Computed values

MoWO6 (R-3m) (2 + 2 superlattice) was studied in DFT-PBE (remark: doubtful: the gap is so narrow that the bands may be inverted), where its hole effective mass mh* harmonically averaged over directions equals 1.740 m₀.

Sn2SeS3 (C2) was studied in DFT-r2SCAN, where its formation energy equals -0.41 eV/atom.

Within PET-OMAD-S (machine-learned potential), K2PtC2 (P-3m1) is found to have a formation energy of -0.03 eV/atom.

sinoite (Si2N2O) was studied in DFT-PBE, where its length of lattice vector a equals 8.998 Å, its b equals 5.560 Å, its c-axis length equals 4.909 Å, its theoretical density equals 2.709 g/cm³, its mean nearest-neighbor separation equals 1.685 Å and its mean nearest-neighbour (NN) distance of silicon for a coordination number of 4 equals 1.720 Å. When it is measured, a = 8.843, b = 5.473, c = 4.835 Å (diffraction, on the paper's own axes) and the density is 2.81 g/cm³ (orthorhombic, theoretical density).

Within PET-MAD-S 1.6 (machine-learned potential), Ti2SiPb (Pmmm) (remark: doubtful: the cell's symmetry or starting geometry may have kept it from a lower structure) is found to have a formation energy of -0.09 eV/atom.

Within DFT-PBE, RuFe2 (Fmmm) is found to have a volume of 12.7 Å^3/atom.

Within PBE+D3(BJ), a sheet of MoSTe (parallel-stacked bilayer with S in the hollow position) (remark: doubtful) is found to have an IP of 3.32 eV.

A sheet of TiSe2 was studied in PBE+D3(BJ), where its IP equals 6.06 eV.

Within DFT-PBE, HfZrSiGeO8 (I-4) (1 + 1 superlattice) is found to have an average electron effective mass of 1.55 m₀.

A sheet of ScSbSe2Te (bilayer, 180° twist, Te on top of Se) was studied in MACE-MPA-0+D3(BJ) (machine-learned potential), where its interlayer binding energy Eb of the two sheets equals 0.256 J/m^2.

Within MACE-MPA-0 (machine-learned potential), PdNiGe2 (Pmn2_1) is found to have a formation energy of -0.34 eV/atom.

Within SevenNet-0+D3(BJ) (machine-learned potential), cristobalite-type BPO4 is found to have a formation energy of -2.36 eV/atom.

A sheet of InTe (bilayer, parallel stacking, Te over In) was studied in DFT (LDA) (remark: doubtful), where its electron affinity equals 4.19 eV.

Ga2AlAs3 (P3m1) was studied in DFT-PBEsol, where its formation energy equals -0.35 eV/atom.

Cd2TeSe (P4/mmm) (superlattice with 1/1 periodicity) was studied in PW91 (remark: doubtful), where its D(E) averaged from about 0.4 eV below to about 0.4 eV above EF equals 0.276 states/eV per atom.

Ag2AlInTe4 (I-4) (superlattice with 1/1 periodicity) was studied in DFT (LDA), where its formation energy equals -0.25 eV/atom.

SrCaNCl (R3m) was studied in DFT-PBE (remark: doubtful), where its hole effective mass mh* harmonically averaged over directions equals 2.691 m₀.

Within AM05, Ta2PSbS2 (Cm) (remark: doubtful: the average over energy may be far from the value at the Fermi level itself, and can even change the other way) is found to have a D(E) averaged from about 0.4 eV below to about 0.4 eV above EF of 0.365 states/eV per atom.

SnPbSi4Ge6 (Pmm2) (superlattice with 1/1 periodicity) was studied in SCAN, where its D(E) averaged from about 0.4 eV below to about 0.4 eV above EF equals 0.046 states/eV per atom.

CsSnICl2 (P4/mmm) was studied in DFT-PBE, where its theoretical density equals 3.712 g/cm³, its mean nearest-neighbor separation equals 3.119 Å, its length of lattice vector a equals 5.628 Å, its c-axis length equals 6.347 Å and its mean nearest-neighbour (NN) distance of iodine for a coordination number of 2 equals 3.174 Å.

Within PET-OMat-S (machine-learned potential), TiWV2O8 (P2) (1 + 1 superlattice) is found to have a VRH shear modulus G of 80.91 GPa, a Young's modulus E in the Hill approximation of 211.8 GPa, a highest Γ-point phonon frequency of the simulation cell of 851.6 cm⁻¹, a Poisson's ratio (Voigt–Reuss–Hill average) of 0.309, a longitudinal wave velocity of the polycrystalline aggregate of 7.115 km/s and a transverse elastic wave velocity in the polycrystal of 3.739 km/s.

Within DFT-r2SCAN, SrBaHfZrO6 (P4mm) (superlattice with 1/1 periodicity) is found to have a volume of 14.4 Å^3/atom.

InAlAsSb (Pmm2) was studied in DFT-PBE (remark: doubtful: the gap is so narrow that the bands may be crossed or inverted), where its calculated VBM–CBM gap equals 0.05 eV.

A sheet of Ga2TeSe (parallel-stacked bilayer with Te in the hollow position) was studied in LDA+SOC (remark: doubtful), where its electron affinity equals 4.80 eV.